Within r2SCAN+U fit to orders, cubic Ba2CoMoO6 in Fm-3m (transition: Néel) is found to have a Curie–Weiss temperature Θ_CW from exchange parameters fitted to magnetic orderings of -39 K and a magnon band width W_mag (fit to spin configurations) of 6 meV.
orthorhombic As2Ba2Ca in Cmc2_1 was studied in GGA-PBE, where its ρ_calc equals 4.24 g/cc and its cohesion energy equals 3.48 eV/atom.
Within r²SCAN, tetragonal silver orthogermanate in P4_2/nmc is found to have a volume of 20.1 Å3/atom. Experimentally, Ag4GeO4 (P-1) has a volume of 14.52 Å³/atom (diffraction).
Within r2SCAN+U, Ac2Al2VO7Br in P4bm is found to have a max. atomic moment of 1.47 μ_B, a μ_0M of 0.00 T and a FM stabilisation energy against the most favourable competing order of -3 meV per magnetic atom.
tetragonal BaCaSn in I4/mmm was studied in r²SCAN, where its volume equals 39.3 Å3/atom.
tetragonal lithium tetrabromopalladate in I4/m was studied in HSE, where its computed min. direct gap equals 2.99 eV.
Within GGA-PBE, orthorhombic Fe2MnSb2Ti in Pmm2 is found to have a magnetization M of 0.00 μ_B/atom.
Within r²SCAN, CuFe5O8 in F-43m is found to have a max. atomic moment of 3.81 μ_B, a μ_0M of 1.18 T, a modulus of the electron spin polarization P(E_F) of 100 % and a FM stabilisation energy against the most favourable competing order of -155 meV per magnetic atom. Measurements on Cu0.5Fe2.5O4 (alloy, Fd-3m) find a saturation moment per atom of 0.7 μB (saturation magnetization at 10 K).